Simulation summary

According to rev-vdW-DF2, MoSeTe in P-6m2 (+2% biaxial strain in the (0001) plane) has a lattice parameter a of 3.484 angstrom, a cell parameter along the c axis of 13.41 angstrom, a density ρ of 7.130 g/cm3, an average distance from each atom to its closest neighbor of 2.652 angstrom, a shortest bond length from Te to its first coordination sphere of 2.722 angstrom and a maximum first-shell Te–neighbour separation r$_{max}$ of 2.722 angstrom.
At the DFT (PBE) level, In$_{2}$AlSb$_{3}$ in P3m1 shows a lattice parameter a of 4.596 angstrom, a cell parameter along the c axis of 22.54 angstrom, a density ρ of 5.010 g/cm3 and an average distance from each atom to its closest neighbor of 2.788 angstrom.
At the DFT (PBEsol) level, VW$_{4}$Ge$_{3}$Si$_{7}$ in Cm shows a lattice parameter a of 19.86 angstrom, a lattice constant b of 4.552 angstrom, a cell parameter along the c axis of 4.564 angstrom, a density ρ of 9.725 g/cm3, an average distance from each atom to its closest neighbor of 2.576 angstrom and a lattice angle β of the conventional cell of 96.43 °.
At the DFT (PBEsol) level, CdZnSn2O6 in R3 (+0.5% biaxial strain in the (0001) plane) shows a lattice parameter a of 5.442 angstrom, a cell parameter along the c axis of 14.34 angstrom, a density ρ of 6.923 g/cm3, an average distance from each atom to its closest neighbor of 2.070 angstrom, a shortest bond length from O to its first coordination sphere of 2.048 angstrom and a maximum first-shell O–neighbour separation r$_{max}$ of 2.300 angstrom.
At the DFT (r2SCAN) level, HgZn$_{3}$Te$_{4}$ in P3m1 shows a lattice parameter a of 4.387 angstrom, a cell parameter along the c axis of 14.51 angstrom, a density ρ of 6.228 g/cm3, an average distance from each atom to its closest neighbor of 2.672 angstrom, a shortest bond length from Zn to its first coordination sphere of 2.644 angstrom and a maximum first-shell Zn–neighbour separation r$_{max}$ of 2.678 angstrom.
At the DFT (r2SCAN) level, HgSTe$_{4}$ in Pmmn shows a lattice parameter a of 6.104 angstrom, a lattice constant b of 8.672 angstrom, a cell parameter along the c axis of 7.498 angstrom, a density ρ of 6.217 g/cm3, an average distance from each atom to its closest neighbor of 2.747 angstrom and a shortest bond length from Hg to its first coordination sphere of 3.085 angstrom.
According to PBE+D3(BJ), AlB3N4 in Pmm2 has a lattice parameter a of 2.640 angstrom, a cell parameter along the c axis of 4.706 angstrom, a density ρ of 2.417 g/cm3 and an average distance from each atom to its closest neighbor of 1.500 angstrom.
Measurements on ZnSO4 (zinkosite, Pnma) at ambient pressure find a density of 3.883 g/cm³ (298 K). According to DFT (PBE), ZnSO4 in F-43m (at 4.5 GPa) has a lattice parameter a of 7.718 angstrom, a density ρ of 2.332 g/cm3, an average distance from each atom to its closest neighbor of 1.532 angstrom, a shortest bond length from O to its first coordination sphere of 1.462 angstrom, a maximum first-shell O–neighbour separation r$_{max}$ of 1.462 angstrom and a ΔV/V$_{0}$ of -5.288 %.
According to DFT (PBEsol), Ti$_{3}$NbCo$_{12}$ in Cmmm has a lattice parameter a of 7.071 angstrom, a lattice constant b of 10.01 angstrom, a cell parameter along the c axis of 5.003 angstrom, a density ρ of 8.849 g/cm3, an average distance from each atom to its closest neighbor of 2.484 angstrom and a shortest bond length from Co to its first coordination sphere of 2.481 angstrom.
According to DFT (PBEsol), WMo2N3 in P-3m1 has a lattice parameter a of 2.830 angstrom, a cell parameter along the c axis of 17.05 angstrom, a density ρ of 11.73 g/cm3 and an average distance from each atom to its closest neighbor of 2.161 angstrom.
Measurements on unstrained KNi2Se2 (tetragonal ThCr2Si2-type, I4/mmm) find a = 3.91, c = 13.414 Å (powder, diffraction). At the DFT (PBEsol) level, KNi$_{2}$Se$_{2}$ in I4/mmm (under biaxial strain of +0.8% in the (001) plane) shows a lattice parameter a of 3.907 angstrom, a cell parameter along the c axis of 12.66 angstrom, a density ρ of 5.404 g/cm3, an average distance from each atom to its closest neighbor of 2.545 angstrom, a shortest bond length from Se to its first coordination sphere of 2.349 angstrom and a maximum first-shell Se–neighbour separation r$_{max}$ of 2.349 angstrom.
At the DFT (PBEsol) level, ZnSnO3 in R32 (-2% biaxial strain in the (0001) plane) shows a lattice parameter a of 5.172 angstrom, a cell parameter along the c axis of 14.49 angstrom, a density ρ of 6.890 g/cm3, an average distance from each atom to its closest neighbor of 2.015 angstrom, a shortest bond length from Sn to its first coordination sphere of 2.029 angstrom and a maximum first-shell Sn–neighbour separation r$_{max}$ of 2.131 angstrom.